Calculated properties

| Crystal | Symmetry | System | Theory | Volume per atom [A^3/atom] | measured |
|---|---|---|---|---|---|
| ZrTe | P-6m2, no. 187 | uniaxial [0001] strain of -1.2% | GGA-PBEsol | 23.3 | unstrained ZrTe (P-6m2): volume = 23.63 Å³/atom (diffraction) |
| body-centered cubic Mo | - | 2.5 GPa | GGA-PBEsol | 15.2 | Mo (Im-3m) at ambient pressure: volume = 15.59 Å³/atom (diffraction) |